DFT-PBEsol gives Sn2Ge2SeTe3 (R3m, #160) a computed maximum bandgap in the neighbourhood of the Fermi energy of 0.300 eV and a computed energy of the lowest unoccupied state relative to the highest occupied state of 0.300 eV.
DFT-r2SCAN predicts that V(Pb)× in CdPb2S3 (P-3m1, #164) (24-atom cell) has a computed maximum bandgap in the neighbourhood of the Fermi energy of 1.268 eV.
B3LYP predicts that Ti(Y) in ScY3O6 (R-3, #148) (1 in 12) has a computed maximum bandgap in the neighbourhood of the Fermi energy of 3.221 eV, a computed energy of the lowest unoccupied state relative to the highest occupied state of 3.221 eV, a total spin moment ms of the cell of 1 Bohr magnetons and a max. atomic spin moment ms of 0.755 Bohr magnetons.
In experiments on Hg3AsS4Br (P63mc), the optical gap is 2.43 eV (taken as an indirect gap, at room temperature, from a Tauc plot of absorption, on a single crystal). DD-RSH-CAM gives Hg3AsS4Br (P63mc, #186) a computed maximum bandgap in the neighbourhood of the Fermi energy of 2.661 eV and a computed energy of the lowest unoccupied state relative to the highest occupied state of 2.661 eV.
evGW0@r2SCAN gives Pb(Sn) in SnCoNa2O4 (P2/m, #10) (1 in 4) a computed maximum bandgap in the neighbourhood of the Fermi energy of 1.421 eV and a computed energy of the lowest unoccupied state relative to the highest occupied state of 1.421 eV.
r2SCAN-L gives Zn(Cd)× (site 1 of 4) in Zn3HgCd4Se8 (P3m1, #156) (48-atom cell) a computed maximum bandgap in the neighbourhood of the Fermi energy of 0.531 eV and a computed energy of the lowest unoccupied state relative to the highest occupied state of 0.531 eV.
DD-r2SCANH predicts that a substitutional vanadium impurity at the Sn site in Sn2CaSrO6 (Pmn21, #31) (1 in 8) has a computed maximum bandgap in the neighbourhood of the Fermi energy of 4.299 eV, a computed energy of the lowest unoccupied state relative to the highest occupied state of 4.299 eV, a total spin moment ms of the cell of 1 Bohr magnetons and a max. atomic spin moment ms of 0.872 Bohr magnetons.
DFT-HSE06 gives Zn3Mg3S2Te4 (Cm, #8) a computed maximum bandgap in the neighbourhood of the Fermi energy of 2.213 eV and a computed energy of the lowest unoccupied state relative to the highest occupied state of 2.213 eV.
DFT-HSE06 gives O(F) (site 1 of 3) in PdCaF5 (C2/c, #15) (5% O) a computed maximum bandgap in the neighbourhood of the Fermi energy of 2.321 eV and a computed energy of the lowest unoccupied state relative to the highest occupied state of 2.321 eV.
DFT-PBEsol predicts that Cd substituting for Ag (site 2 of 2) in MgAg2SnSe4 (I-4) (1 in 8) (remark: doubtful) has a computed maximum bandgap in the neighbourhood of the Fermi energy of 0.381 eV.
DFT-HSE06 gives Fe(Al)× in AlFeF6 (P-31c, #163) (48-atom cell) (remark: doubtful: two programs disagree under PBEsol) a computed maximum bandgap in the neighbourhood of the Fermi energy of 4.760 eV, a computed energy of the lowest unoccupied state relative to the highest occupied state of 4.760 eV and a total spin moment ms of the cell of 35 Bohr magnetons.
r2SCAN0 gives N(O) in PuRb2O2Cl4 (C2/m, #12) (12.5% N) (remark: doubtful) a computed maximum bandgap in the neighbourhood of the Fermi energy of 3.214 eV and a computed energy of the lowest unoccupied state relative to the highest occupied state of 3.214 eV.
B3PW91 predicts that Nb(Se) (site 1 of 2) in β-SeO2 (Pmc21, #26) (1 in 8) has a computed maximum bandgap in the neighbourhood of the Fermi energy of 2.826 eV, a computed energy of the lowest unoccupied state relative to the highest occupied state of 2.358 eV, a total spin moment ms of the cell of 1 Bohr magnetons and a max. atomic spin moment ms of 0.776 Bohr magnetons.
DFT-HSE06 predicts that Ga(B) in a sheet of AgBSe2 (1 in 8) has a computed maximum bandgap in the neighbourhood of the Fermi energy of 2.487 eV and a computed energy of the lowest unoccupied state relative to the highest occupied state of 2.487 eV.
DD-r2SCANH gives Cl(i)× in BiCs2Cl5 (I4mm, #107) (32-atom cell) a computed maximum bandgap in the neighbourhood of the Fermi energy of 3.363 eV, a computed energy of the lowest unoccupied state relative to the highest occupied state of 2.431 eV, a total spin moment ms of the cell of 1 Bohr magnetons and a max. atomic spin moment ms of 0.197 Bohr magnetons.
In experiments on AlAgO2 (R-3m), the band gap is 3.2 eV (3-layer polytype, powder, diffuse reflectance). LDA+U predicts that 3R-AlAgO2 has a computed maximum bandgap in the neighbourhood of the Fermi energy of 1.465 eV and a computed energy of the lowest unoccupied state relative to the highest occupied state of 1.465 eV.
optB88-vdW predicts that V(Hf)× (site 5 of 5) in HfSSe (P3m1, #156) (45-atom cell) has a computed maximum bandgap in the neighbourhood of the Fermi energy of 0.397 eV and a computed energy of the lowest unoccupied state relative to the highest occupied state of 0.397 eV.
DFT (LDA) gives YLaO3 (P6/mmm, #191) a computed maximum bandgap in the neighbourhood of the Fermi energy of 1.438 eV and a computed energy of the lowest unoccupied state relative to the highest occupied state of 1.438 eV.
When undoped NbSrNO2 (perovskite, I4/mcm) is measured, the band gap is 1.8 eV (powder, UV-vis diffuse reflectance spectroscopy). DFT-r2SCAN predicts that Y(Sr) in NbSrNO2 (P4mm, #99) (1 in 8) has a computed maximum bandgap in the neighbourhood of the Fermi energy of 2.064 eV and a computed energy of the lowest unoccupied state relative to the highest occupied state of 0.000 eV.
DFT-HSE06 predicts that Al6PAs3Sb2 (Pm) has a computed maximum bandgap in the neighbourhood of the Fermi energy of 1.478 eV and a computed energy of the lowest unoccupied state relative to the highest occupied state of 1.478 eV.
DFT-HSE06 predicts that Si(Al)× in Al2Si2O7 (P21/c, #14) (44-atom cell) has a computed maximum bandgap in the neighbourhood of the Fermi energy of 3.184 eV, a computed energy of the lowest unoccupied state relative to the highest occupied state of 2.405 eV, a total spin moment ms of the cell of 1 Bohr magnetons and a max. atomic spin moment ms of 0.365 Bohr magnetons.
DFT-PBEsol predicts that CaHCl2 (P-1) has a computed maximum bandgap in the neighbourhood of the Fermi energy of 5.702 eV and a computed energy of the lowest unoccupied state relative to the highest occupied state of 5.702 eV.
MS1 gives F(O) (1-fold site) in CaSrS2O8 (P-3m1, #164) (1 in 24) a computed maximum bandgap in the neighbourhood of the Fermi energy of 3.021 eV and a computed energy of the lowest unoccupied state relative to the highest occupied state of 1.839 eV.
DFT-HSE06 gives Ca substituting for Rb in Rb2LiInF6 (Fm-3m) (1 in 8) a computed maximum bandgap in the neighbourhood of the Fermi energy of 5.136 eV, a computed energy of the lowest unoccupied state relative to the highest occupied state of 1.594 eV, a total spin moment ms of the cell of 1 Bohr magnetons and a max. atomic spin moment ms of 0.211 Bohr magnetons.